Simulation summary

| Formula | Symmetry | Case | Theory | Remark | Result | measured |
|---|---|---|---|---|---|---|
| BaCdAsF | P4/nmm | - | HSEsol | - | calculated direct band gap 1.611 eV | - |
| ilmenite AgSbO3 | R-3 | - | revTPSS | doubtful: the gap is so narrow that the bands may be crossed or inverted | calculated direct band gap 0.152 eV | AgSbO3 (Fd-3m): band gap = 2.3 eV (powder, spectroscopic ellipsometry) |
| GeO2 | P21/c | on the lattice of TiO2 | HSE06 hybrid DFT | - | calculated direct band gap 3.055 eV | unstrained GeO2 (rutile, P42/mnm): optical gap = 5.35 eV (direct-allowed transition) |
| MgZnBiSbN4 | Pc | under biaxial strain of -1% in the (001) plane | HSE06 hybrid DFT | - | calculated direct band gap 2.245 eV; median optical transition energy 5.531 eV | - |
| scheelite LuNbO4 | - | - | HSE06 hybrid DFT | - | calculated direct band gap 5.576 eV; hole eff. mass (directional harmonic avg.) 2.025 m₀ | - |
| C | P4_32_12 | - | DFT (PBEsol) | - | calculated direct band gap 5.460 eV | C (diamond, Fd-3m): smallest direct gap = 7.3 eV |
| beta-WSi2 | - | +1% [0001] uniaxial strain | HSE06 hybrid DFT | - | calculated direct band gap 1.148 eV; median optical transition energy 3.884 eV | - |
| Ga7AlTeSe7 | P3m1 | +1% [1-100] uniaxial strain | HSE06+D3 | - | calculated direct band gap 1.474 eV; strain energy 0.055 meV per atom; uniaxial stress (tension positive) 0.856 GPa | - |
| ScCsSe2O8 | P-3m1 | - | DD-RSH-CAM | - | calculated direct band gap 8.729 eV; median optical transition energy 15.43 eV | - |
| Nb2Re2S7Te | Pm | +1% [010] uniaxial strain | HISS | - | calculated direct band gap 1.664 eV; hole eff. mass (directional harmonic avg.) 1.682 m₀ | - |
| HfTiO4 | P-42_1m | under biaxial strain of -1.6% in the (001) plane | WC | - | calculated direct band gap 2.500 eV | - |
| Al2GeS | I-42d | at 4 GPa | GW (G0W0 from PBEsol) | - | calculated direct band gap 2.102 eV | - |